{"compound": "rhombohedral AlF3", "method": "GW (G0W0 from PBE)", "computed energy band gap [eV]": 12.2, "measured": "band gap = 11.0 eV (approximate value)"}
{"compound": "Li3NbS4", "space_group": "P-43m", "system": "+1.5% biaxial strain in the (001) plane", "method": "GW (G0W0 from PBE)", "computed energy band gap [eV]": 5.1}
{"compound": "rutile HfO2", "method": "GW (G0W0 from PBE)", "computed energy band gap [eV]": 5.5, "measured": "HfO2 (amorphous): band gap = 5.7 eV (electron energy loss spectroscopy)"}
{"compound": "MnP-type WP", "space_group": "Pnma", "system": "+1% uniaxial strain along [100]", "method": "LDA", "computed energy band gap [eV]": 0.0, "measured": "unstrained WP (B31, Pnma): band gap = 0 eV (a metal, no gap)"}
{"compound": "GeSi3O8", "space_group": "Pmmm, no. 47", "system": "+1.5% shear strain between [001] and [100]", "method": "HSE06@PBE", "computed energy band gap [eV]": 6.0}
{"compound": "Hg5Se2Te3", "space_group": "Cm, no. 8", "system": "on the lattice of Cd5Se2Te3", "method": "r2SCAN", "computed energy band gap [eV]": 0.0}
{"compound": "AlB3Sb4", "space_group": "Amm2", "method": "r2SCAN", "computed energy band gap [eV]": 0.2}
{"compound": "Ba2ZrTiO6 (barium zirconium titanium oxide)", "space_group": "P4/mmm, no. 123", "system": "+1% uniaxial strain along [001]", "method": "PBEsol", "computed energy band gap [eV]": 2.3, "measured": "unstrained Ba2ZrTiO6 (alloy, Pm-3m): band gap = 3.3 eV (diffuse reflectance)"}
{"compound": "Sn3GeO8", "space_group": "P2, no. 3", "system": "-1% uniaxial strain along [010]", "method": "HSE06@PBE", "computed energy band gap [eV]": 3.1}
{"compound": "MgS (magnesium sulfide)", "space_group": "P6_3mc, no. 186", "system": "-2.25% biaxial strain in the (11-20) plane", "method": "AM05", "computed energy band gap [eV]": 3.4}
{"compound": "SiC", "space_group": "P3m1, no. 156", "system": "at 4.5 GPa", "method": "PBE0@PBE", "computed energy band gap [eV]": 3.3, "measured": "SiC (4H) at ambient pressure: band gap = 3.2 eV (approximate value)"}
{"compound": "CsGaS2-mC16", "system": "+2.4% biaxial strain in the (001) plane", "method": "GLLB-SC", "computed energy band gap [eV]": 5.5}
{"compound": "KLaHf2O6 (potassium lanthanum hafnium oxide)", "space_group": "I-42m, no. 121", "method": "HSE06", "computed energy band gap [eV]": 5.6}
{"compound": "Ti2Ge (titanium germanide)", "space_group": "R-3m, no. 166", "method": "r2SCAN", "computed energy band gap [eV]": 0.0}
{"compound": "HfSnS4 (hafnium tin sulfide)", "space_group": "Cmmm, no. 65", "system": "-1% biaxial strain in the (001) plane", "method": "PBE", "computed energy band gap [eV]": 0.0}
{"compound": "MgHfO3 (magnesium hafnium oxide)", "space_group": "I4/mcm, no. 140", "method": "HSE06@PBE", "computed energy band gap [eV]": 3.6}